Computed values

## RuLaSr₂O₆ in R-3, +3% equibiaxial strain in (11-20), other strain components zero
vdW-DF results
magnetic moment: 0.30 μB per atom

## ilmenite-type manganese metastannate, (0001) plane strained biaxially by -1.5%
LDA+U results
magnetic moment: 0.00 μB per atom

## VFe2 in P-3m1
PBE results
magnetic moment: 0.60 μB per atom

## FeCoPdNi in Pmmm, orthorhombic, under uniaxial strain of +1.5% in the [010] direction
r²SCAN results
magnetic moment: 1.45 μB per atom
expt.: unstrained Fe0.25Co0.25Ni0.25Pd0.25 (alloy, Fm-3m): saturation moment per atom = 1.458 μB (50 K, isothermal magnetization curve)

## TiNi$_2$Cu in Fm-3m, cubic, using the TiNi$_2$Au cell parameters
r²SCAN results
magnetic moment: 0.02 μB per atom

## Fe$_2$NiSn in Ama2, orthorhombic
PBE results
magnetic moment: 1.24 μB per atom

## MnFeNi$_2$ in Pmmm, orthorhombic, +1.12% [001]/[010] shear strain
PBEsol results
magnetic moment: 0.00 μB per atom

## Fe$_3$GeS$_4$O in P-6m2, hexagonal, (0001) in-plane biaxial strain of +2.4%, no out-of-plane cell relaxation
PBE results
magnetic moment: 1.30 μB per atom